DFT results

| Formula | Space group | expt. | Theory | Remark | Fe spin moment [μB] |
|---|---|---|---|---|---|
| orthorhombic FeErO3 | Pnma | ordered moment = 4.62 μB (for Fe, 43 K, neutron powder diffraction) | r2SCAN0 | 4f moments left out | 4.05 |